## Co10Ni12AlC6 (Fm-3m, no. 225)
PBE results
heat of formation: 0.07 eV per atom

## W2MoO9 (Cmmm, no. 65)
PBE results
heat of formation: -2.05 eV per atom

## Ti2Ir3Pt3B2 (P4mm, no. 99)
MACE-MPA-0 (machine-learned potential) results
heat of formation: -0.41 eV per atom

## alpha-Sr3P2O8 (R-3m, no. 166)
PBEsol results
heat of formation: -2.99 eV per atom
experiment: formation enthalpy = -987.3 kcal/mol (298 K)

## cubic Laves phase ErAl2
PBE results
remark: doubtful
heat of formation: -0.50 eV per atom

## willemite-II Si3N4 (I-43d)
vdW-DF-cx results
heat of formation: -1.27 eV per atom
experiment: Si3N4 (β, P63): formation enthalpy = -827.8 kJ/mol, or -1.226 eV/atom

## HfGeSi2O8 (P1)
r2SCAN results
heat of formation: -2.82 eV per atom

## BaTiO3 (P63/mmc)
PBE results
heat of formation: -2.94 eV per atom
experiment: BaTiO3 (P4mm): formation enthalpy = -1660 kJ/mol (298 K, Barin's thermochemical tables)

## BiMnTe3 (C2/m, no. 12)
r2SCAN+rVV10 results
remark: doubtful: it includes the strain energy of another functional's geometry
heat of formation: -0.22 eV per atom

## CrAlC (R-3m, no. 166)
vdW-DF-cx results
heat of formation: 0.50 eV per atom

## SrSnSe2 (Fd-3m)
PBE results
heat of formation: -1.21 eV per atom

## Sc2Nb2Al3 (P6/mmm)
PBEsol results
heat of formation: -0.39 eV per atom

## ThNi2 (Fd-3m, no. 227)
PBEsol results
heat of formation: -0.37 eV per atom

## ordered Ta0.5Nb0.5C (Cm, no. 8)
PBE results
remark: doubtful: it includes the strain energy of another functional's geometry
heat of formation: -0.63 eV per atom

## Hf2VN3 (P2/m, no. 10)
MACE-MPA-0 (machine-learned potential) results
heat of formation: -1.54 eV per atom

## Sc4HfGeSi2O14 (Cm, no. 8)
rSCAN results
remark: doubtful: it includes the strain energy of another functional's geometry
heat of formation: -3.37 eV per atom